reaction Cu(acac)2* → Cu(acac)* + acac* on Al-terminated θ-CuAl2(001) precovered with 5.5 CH3 per nm², 1.83 nm² cell, acac: acetylacetonate / r2SCAN+rVV10//rev-vdW-DF2 (remark: the same calculation in rev-vdW-DF2 missed its lab check on clean surfaces' barriers; the saddle has no imaginary mode on a rigid slab; the surface itself rearranges; the layer rearranges into a higher form than its reference, and a lower one may exist; the clean surface's value is doubtful; it binds differently on the clean surface) / transition-state destabilization relative to the clean surface, both energies referenced to the gas (positive = less stable) 0.95 eV
borophosphosilicate glass with three B and two P to 14 Si (modelled as Si28B6P4O75), reaction B-O + NH3 → B-NH2 + H-O of one molecule with one B-O bond, lowest found in a search over such bonds / PBE0-D3(BJ) on r2SCAN+rVV10 geometries (remark: the same calculation in r2SCAN+rVV10 missed its lab check on reaction energies; the glass is a bond-switching model) / E(product) − E(empty glass) − E(free molecule) -0.75 eV
hexavanadium tridecaoxide (C2/m) / rev-vdW-DF2 (remark: open d shells are described poorly without a U) / average volume per atom 11.4 Å³ per atom [lab value: volume 11.49 Å³/atom (diffraction)]
N DB with three Ga back bonds near the SiO2/Al0.25Ga0.75N interfaces on the polar faces, 1.1 Å into the Al0.25Ga0.75N from interface 2, the N face, (000-1), of Al0.25Ga0.75N against SiO2 / DFT-HSE06 (remark: one site in one model) / net spin polarization N↑ − N↓ in charge state -1 0.00 μ_B / length of the shortest bond formed by the N atom, with Ga, charge state -1 1.829 Å / IAO partial charge on N (charge state -1) -0.94 e
O2 adsorbed on the bare (110) facet of W, coverage 0.88 per nm², reacted: split into 2 × O (on W), 1 O-O bond opened / r2SCAN+rVV10 (remark: this method missed its lab check; other products may be lower) / adsorption energy with surface reaction, referenced to the gas-phase molecule (exothermic negative) -8.95 eV
amorphous HfO2 with 6.7×10¹⁴ OH/cm², reaction [C4H10N]* + HfCp(NMe2)3 → NMe2* + [C4H10N]Hf(C5H5)(NMe2)2 (HfCp(NMe2)3 = (cyclopentadienyl)tris(dimethylamido)hafnium) at a full inhibitor layer of butylamine (bound by BuNH2 + OH* → C4H10N* + H2O; 4.2 per nm²), less one molecule per cell,, 1.19 nm² cell, gas at 10 Pa / transition-state theory on r2SCAN+rVV10 (remark: not checked against measurements; from a constrained structure, not a true saddle; one patch of a glass that a learned potential made; the constraint may raise the top; with estimated vibrations) / Arrhenius activation energy at 250 °C, relative to the adsorbed state 1.28 eV / lg(A/s⁻¹) for the forward reaction of the adsorbed reactant, T = 250 °C 8.1 / log10(k/s⁻¹) from the adsorbed state at 250 °C -4.2 / log10 of the fraction of impinging molecules that react at 250 °C -16.6
clean Ru(0001), reaction Et2S2 → C2H5S* + C2H5S* (Et2S2 = diethyl disulfide), 1.01 nm² cell, gas at 10 Pa / transition-state theory on rev-vdW-DF2//r2SCAN+rVV10 (remark: this method missed its lab check on sticking probabilities; an upper limit; no saddle was found) / log10 of the net rate per site in s⁻¹ at 150 °C, ignoring competing reactions 4.4 / log10 of the net rate per site in s⁻¹ at 250 °C, ignoring competing reactions 4.3 / log10 of the net rate per site in s⁻¹ at 350 °C, ignoring competing reactions 4.3 / log10 of the net rate per site in s⁻¹ at 450 °C, ignoring competing reactions 4.2
zinc-blende GaP (F-43m), Si on Ga's site, charge +1, atom: P with 1 Si at 2.28 Å and 3 Ga at 2.40 Å, 2.3 Å from the defect / DFT-r2SCAN / ground-state Bader charge of P -1.03 e / Δq_Bader(P) relative to the pristine bulk -0.23 e
gas-phase dissociative ionization e⁻ + SnH2(OMe2) → SnH(OMe2) + H⁺ + 2 e⁻ / B2GP-PLYP-D3(BJ)//ωB97X-D3(BJ) (remark: not checked against measurements) / thermochemical threshold at 0 K 16.24 eV
Rh_1 on clean MgO(100) / transition-state theory on r2SCAN+rVV10 (remark: this method missed its lab check on barriers) / per-path rate constant for hopping in the lowest-barrier direction at 25 °C 3.6e+09 s⁻¹ / per-path rate constant for hopping in the lowest-barrier direction at 100 °C 1.1e+10 s⁻¹ / per-path rate constant for hopping in the lowest-barrier direction at 250 °C 3.7e+10 s⁻¹
InGaZnO4 (P2/m), Pt on Ga's site, with its cations ordered, net spin 1 μB at charge 0 and 0 μB at charge -1 / HISS (remark: from an extrapolated curve; such barriers missed their lab check, and real ones can be far lower) / classical hole capture barrier at charge -1 from the configuration coordinate diagram 0.47 eV
NiCl2 adsorbed on Ni/Si-terminated NiSi(111) / detailed balance with unit sticking on rev-vdW-DF2 (remark: this method missed its lab check on binding energies) / log10 k_des (s⁻¹) at 200 °C -26.3 / log10 k_des (s⁻¹) at 300 °C -18.8 / log10 k_des (s⁻¹) at 400 °C -13.5
NbN (P-6m2), dissolved Si, rich limits set by the pure elements or spontaneous vacancies, ignoring other compounds / PBEsol on r2SCAN geometries (remark: not checked against measurements) / Q_int (equilibrium, Nb-rich, from the most stable site) 7.02 eV / Q_int (equilibrium, N-rich, from the most stable site) 8.81 eV
Cl_ad on the Si-terminated CoSi2(111) slab already carrying 10.8 O adatoms per nm², 1.12 nm² cell / r2SCAN+rVV10//rev-vdW-DF2 (remark: the same calculation in rev-vdW-DF2 missed its lab check on clean surfaces; the surface itself rearranges; the layer rearranges into a lower form than its reference; the layer has a lower arrangement that the search missed; may include a further rebuilding of the surface) / adsorption energy E_ads (negative = bound) -3.89 eV / adsorption energy difference from the bare surface (positive if weaker) -0.52 eV
β-gallium oxide, sodium-for-gallium substitution, charge -1, spin 1/2, on the Ga site with 6 O at a mean 2.00 Å, about C1 symmetry, nucleus: Ga with 4 O at 1.83 to 1.85 Å, 3.16 Å from the atom with the most spin / r2SCAN on HSE06 geometries / ⁶⁹Ga nuclear quadrupole coupling eQV_zz/h 12.6 MHz / atomic spin population (Voronoi partitioning) -0.002 electrons
gas-phase reaction TiCp2(OEt)2 → TiCp2(OEt) + OEt / ωB97M-V//PBE0-D3(BJ) (remark: not checked against measurements; unsure, as CCSD(T) disagrees) / ΔH_diss(298 K) of the bond 260.7 kJ mol⁻¹ / ΔG_rxn at 298 K and 1 bar 196 kJ mol⁻¹ / ΔG_rxn at 500 K and 1 bar 152 kJ mol⁻¹ / ΔG_rxn at 700 K and 1 bar 108 kJ mol⁻¹